Computed values

| Compound | Space group | System | Functional | Remark | Result | experimental value |
|---|---|---|---|---|---|---|
| Cu3Au-type HfIr₃ | - | - | r²SCAN | - | electron-phonon coupling strength λ 0.351; electronic mean free path at T = 300 K 9.918 nm | - |
| fcc aluminum | - | - | PBEsol | - | electron-phonon coupling strength λ 0.407; electronic mean free path at T = 300 K 23.07 nm | electron–phonon coupling constant 0.38 (by McMillan's formula, inverted McMillan formula from Tc and the Debye temperature) |
| kotulskite (palladium monotelluride) | - | at a pressure of 2 GPa | PBEsol | doubtful | electron-phonon coupling strength λ 0.630 | PdTe (P63/mmc) at ambient pressure: electron–phonon coupling constant 0.7 (polycrystal, by McMillan's formula, McMillan formula from Tc and a Debye temperature of 200 K) |
| γ-vanadium dihydride | - | - | PBEsol | - | electron-phonon coupling strength λ 0.308; electronic mean free path at T = 300 K 6.001 nm | - |
| B2 ScRu | - | - | PBEsol | - | electron-phonon coupling strength λ 0.424; electronic mean free path at T = 300 K 9.403 nm | - |
| B2 TiRu | Pm3̄m | - | r²SCAN | - | electron-phonon coupling strength λ 0.130; electronic mean free path at T = 300 K 37.00 nm | - |
| AlCu | Pmmn | at the lattice parameters of PtCu | PBEsol | - | electron-phonon coupling strength λ 0.243; electronic mean free path at T = 300 K 19.73 nm | - |
| AlB2-type titanium diboride | - | - | PBEsol | - | electron-phonon coupling strength λ 0.115; electronic mean free path at T = 300 K 41.07 nm | - |
| Cu3Au-type Pt₃Zn | - | - | r²SCAN | - | electron-phonon coupling strength λ 0.566; electronic mean free path at T = 300 K 5.442 nm | - |
| AuIn2 | Fm-3m | - | PBEsol | - | electron-phonon coupling strength λ 0.391; electronic mean free path at T = 300 K 15.31 nm | - |
| ZrMo2 | Fd-3m | on the lattice of ZrZn2 | PBEsol | - | electron-phonon coupling strength λ 0.297; electronic mean free path at T = 300 K 10.31 nm | - |
| YCu | Pm3̄m | - | PBEsol | doubtful | electron-phonon coupling strength λ 0.379 | - |